Computed values

r2SCAN gives the (110) facet of Na<sub>4</sub>Al<sub>3</sub>HSi<sub>3</sub>O<sub>12</sub> (P-43n) a valence band maximum below the vacuum level of 4.7 eV. r2SCAN predicts that Zr<sub>3</sub>C<sub>2</sub>Sb (P6<sub>3</sub>/mmc) has a magnetization M of 0.0 Bohr magnetons per atom. r2SCAN+rVV10 gives Na3Pr2YO6 (Fddd) a formation energy from the elements of -3.0 eV/atom. r2SCAN+rVV10 gives rubidium iodide (Cmcm) a V/N of 45 Å3/atom. When RbI (Fm-3m) is measured, the volume is 49.21 Å³/atom (diffraction). r2SCAN+rVV10 predicts that H<sub>7</sub>Si<sub>14</sub>C<sub>14</sub>O<sub>3</sub> (R-3) (remark: no self-trapped carrier was found) has an E<sub>ST</sub>(h⁺) of 0.00 eV. r2SCAN gives the (101) surface of Mn4ScN5 (C2/m) a surface energy per unit area of 1.1 J/m^2. r2SCAN+rVV10 predicts that ordered In<sub>0.5</sub>Ga<sub>0.5</sub>Bi (I-42d) has a theoretical density of 7.25 g/cm3, a formation energy with respect to competing phases of 6 meV per atom, a cohesive energy per atom of 2.71 eV/atom and a density of states at the Fermi level of 0.03 per eV per atom. r2SCAN+D4 gives t-platinum dibismuthide a V/N of 26 Å3/atom. Measurements on PtBi2 (Pa-3) find a volume of 25.08 Å³/atom (diffraction). r2SCAN predicts that Ni<sub>3</sub>Sn<sub>8</sub> (P4/mmm) (remark: with spin-orbit coupling) has a formation energy with respect to competing phases of 41 meV per atom. r2SCAN predicts that PrFeSi (P4/nmm) has a shear modulus G of 37 GPa and a modulus of elasticity in tension of 95 GPa. r2SCANh predicts that SrMg<sub>7</sub>Zn<sub>16</sub>N<sub>16</sub> (P-3m1) has a V/N of 11 Å3/atom. r2SCAN gives LaHf<sub>2</sub>N<sub>3</sub> (P6<sub>3</sub>/mmc) a shear modulus G of 124 GPa and a modulus of elasticity in tension of 308 GPa. r2SCAN+U gives CaNi<sub>3</sub>O<sub>6</sub> (P6<sub>3</sub>22) a maximum atomic magnetic moment μ<sub>max</sub> of 1.67 Bohr magnetons, a magnetization of 0.00 T and an energy of the lowest non-ferromagnetic order relative to the ferromagnetic state of -4 meV per magnetic atom. r2SCAN predicts that the (111) facet of HfTaBC (Cmcm) has a WF of 3.9 eV. r2SCAN predicts that the (11-20) facet of ScRhZrRuTe<sub>2</sub> (R3m) has an adsorption energy of intact CH<sub>4</sub> (r²SCAN) of -0.24 eV. r2SCAN predicts that GdAl<sub>7</sub>Nb<sub>8</sub>O<sub>32</sub> (Pm) has a theoretical density of 4.54 g/cm3, a formation energy with respect to competing phases of 52 meV per atom and a cohesive energy per atom of 6.65 eV/atom. r2SCAN gives FeNiAs<sub>4</sub> (P2/m) a theoretical density of 7.29 g/cm3, a formation energy with respect to competing phases of -8 meV per atom, a cohesive energy per atom of 3.68 eV/atom and a density of states at the Fermi level of 0.18 per eV per atom. In experiments on Fe0.5Ni0.5As2 (alloy, loellingite, Pnnm), the density is 7.28 g/cm³. r2SCAN+rVV10 gives Be<sub>5</sub>Sb<sub>2</sub>Te<sub>4</sub> (I4<sub>1</sub>/amd) a formation energy from the elements of -0.3 eV/atom. r2SCAN gives La<sub>2</sub>HfN<sub>2</sub>S<sub>2</sub> (I4<sub>1</sub>/acd) (face: (0 0 1)) a weighted surface energy of the Wulff shape of 0.60 J/m^2, a surface area fraction of the dominant form on the equilibrium crystal shape of 60 %, a flatness of the equilibrium crystal shape of 2.76, a Wulff shape elongation of 1, a sphericity of the equilibrium crystal shape of 0.74 and a formation energy ΔE<sub>f</sub> for a 5 nm crystallite of -2.087 eV/atom. r2SCAN+rVV10 predicts that AgSb2Se6 (P-31m) has a magnetization M of 0.0 Bohr magnetons per atom. r2SCAN gives Mn<sub>3</sub>Fe<sub>2</sub> (R-3m) an average formation energy E<sub>f</sub> for a vacancy set of 1.53 eV. r2SCAN predicts that SrCa<sub>2</sub>CdO<sub>4</sub> (R-3m) has a V/N of 14 Å3/atom. r2SCAN predicts that the (11-20) surface of KCo2Al9 (P6/mmm) (no spin) has a WF of 4.0 eV. r2SCAN+rVV10 predicts that the (111) facet of AgCd<sub>3</sub>Pd(PO<sub>4</sub>)<sub>3</sub> (C2/c) (remark: perhaps lowered by a distortion) has a surface energy per unit area of 0.8 J/m^2. r2SCAN gives NaNiP<sub>2</sub> (C2/c) a theoretical density of 3.79 g/cm3 and a cohesive energy per atom of 3.54 eV/atom. r2SCAN predicts that the (01-1) facet of La<sub>3</sub>YSi<sub>4</sub>O<sub>13</sub> (P-1) has a surface energy per unit area of 1.0 J/m^2. r2SCAN gives Ta<sub>5</sub>Al<sub>3</sub>C (P6<sub>3</sub>/mcm) a magnetization M of 0.0 Bohr magnetons per atom. RPBE gives the (110) surface of VSb2 (I4/mcm) (slab: large) a H adsorption energy (RPBE) of -0.42 eV. r2SCAN+D4 gives Ti<sub>2</sub>Sb<sub>3</sub>S<sub>4</sub> (P-1) a B<sub>0</sub> of 31 GPa. r2SCAN+rVV10 gives La<sub>2</sub>PtN<sub>2</sub> (I4/mmm) a V/N of 18 Å3/atom. HSE06 gives Mg16Ge10Si6AsN31 (P1) a calculated electronic band gap of 3.6 eV. r2SCAN predicts that the (110) surface of LiRuAlSi (F-43m) (remark: on (110), next to Ru) has a r2SCAN energy of H<sub>2</sub> fragments coadsorbed on neighboring sites of -0.91 eV.